First-principles data

compound; symmetry; system; theory; theoretical band gap [eV]; experimental value
CuMgO2; P4/mmm, No. 123; -; WC; 0.0; -
GeMgSr; Pnma, No. 62; (001) slab, 16.9 Å thick film; HISS; 0.4; -
AsSU; P4/nmm, No. 129; -; rVV10; 0.0; band gap 0 eV (a metal, no gap)
Zr2TaS5Te; Cm; -; vdW-DF3-opt1; 0.0; -
Pb2SeTe; Pmn21, No. 31; (100) slab, 6.8 Å thick film; GW (G₀W₀@r²SCAN); 1.5; bulk PbSe0.5Te0.5 (alloy, Fm-3m): band gap 0.3 eV (300 K, optical gap)
Ge2MoTi2; P4/mbm, No. 127; -; HSE12; 0.0; -
Ba2PdS; Imma, No. 74; -; hybrid DFT (HSE06); 0.5; -
Nb2Ta9; C2/m, No. 12; (110) slab, 8.9 Å thick film; HSE12; 0.0; -
As3Cs2Na8PRb2; Fmm2, No. 42; -; rMS-RPBEl; 0.6; -
CaZnP; C2/m; (001) surface, 6.3 Å film; DFT (PBEsol); 0.9; -
Ti3VTe8; R-3m; -; HSE06+D3(BJ); 0.0; -
CuHf4Zn; P4/mcc, No. 124; -; DFT (r2SCAN); 0.0; -
PdZn3; I4/mmm, No. 139; (100) slab, 5.5 Å thick film; DFT (r2SCAN); 0.0; -
KScSe2; R3m, No. 160; (11-20) slab, 9.8 Å thick film; DFT (r2SCAN); 1.7; -
CeOsSi3; I4mm; -; hybrid DFT (HSE06); 0.0; -
Br3CdTl; Pnma, No. 62; (010) slab, 6.1 Å thick film; DFT (PBEsol); 3.3; -
Ba2PSbSn; P21/m, No. 11; (010) slab, 9.2 Å thick film; HSEsol; 1.3; -
YbNiGa; Pnma; (001) surface, 11.0 Å film; HSEsol; 0.0; -
NbPRh; Pnma, No. 62; -; hybrid DFT (HSE06); 0.0; band gap 0 eV (C37 (Co2Si type), a metal, no gap)
AlGaIn3P5; Pm, No. 6; -; DFT (PBEsol); 0.9; -
BeNaP; P4/nmm, No. 129; -; DFT (r2SCAN); 1.9; -
BaPb2Te3; C2/m; -; DFT (r2SCAN); 1.6; -
WMo; Fd-3m; (111) surface, 7.3 Å film; hybrid DFT (HSE06); 0.0; -
Al4CuNi2Pt; P4mm, No. 99; -; hybrid DFT (HSE06); 0.0; -